DFT results

K3TaSeTe3 (R3m), -1% uniaxial strain along [0001] / PBEsol / mean atomic volume 36.2 Å³/atom
ScZn3AlO6 (R3m), -1.5% biaxial strain in the (11-20) plane / SevenNet-0 (machine-learned potential) / mean atomic volume 11.5 Å³/atom
hexagonal LaPt2Ga (P63/mmc) / BEEF-vdW / mean atomic volume 21.3 Å³/atom
monoclinic Hf2Ti4NiSb (Pm) / SG4 / mean atomic volume 17.2 Å³/atom
monoclinic NbVB6 (Cm) / PBEsol / mean atomic volume 8.3 Å³/atom
monoclinic orthophosphoric acid (H3PO4) (Cm), at 1 GPa / r2SCAN+D4 / mean atomic volume 8.4 Å³/atom [experimental value: H3PO4 (P212121) at ambient pressure: volume = 8.64 Å³/atom (295 K, diffraction)]
tetragonal Au5Zn3 (P4/mmm), +0.5% biaxial strain in the (001) plane / r2SCAN / mean atomic volume 16.2 Å³/atom
orthorhombic PbSi5Ge6 (C222) / r2SCAN / mean atomic volume 22.7 Å³/atom
rhombohedral Be2BO3H (R-3c), +3% biaxial strain in the (0001) plane / PET-OMat-S+D3(BJ) (machine-learned potential) / mean atomic volume 9.9 Å³/atom
tetragonal ZrNi4Zn2Ge (P4/mmm) / PBEsol / mean atomic volume 12.8 Å³/atom
CaIr2In2 (I4/mmm), +2% uniaxial strain along [001] / PBEsol / mean atomic volume 21.2 Å³/atom
hexagonal ScMn6Al2Ge4 (P-6m2), spins alternating (0001) planes / PBEsol / mean atomic volume 13.4 Å³/atom